DFT results

According to revPBE, ZnTe ((001)-plane biaxial strain: +1.6%, cell clamped out of plane) has a computed direct gap Eg,dir of 0.862 eV. Experiment gives unstrained ZnTe (cubic, F-43m) a band gap of 2.28 eV (300 K, direct).
According to GGA-PBE, BN (F-43m) (under biaxial strain of -3% in the (110) plane) has a computed direct gap Eg,dir of 8.578 eV. In experiments on BN (hexagonal (h-BN), P63/mmc), the smallest direct gap is 6.4 eV (film, 300 K, photocurrent spectroscopy).
At the GW (G₀W₀@LDA) level, KCaF3 (Pm-3m) shows a computed direct gap Eg,dir of 10.36 eV. When KCaF3 (Pnma) is measured, the band gap is 10.86 eV.
At the r2SCANh level, half-Heusler HfNiSn (F-43m) shows a computed direct gap Eg,dir of 1.758 eV.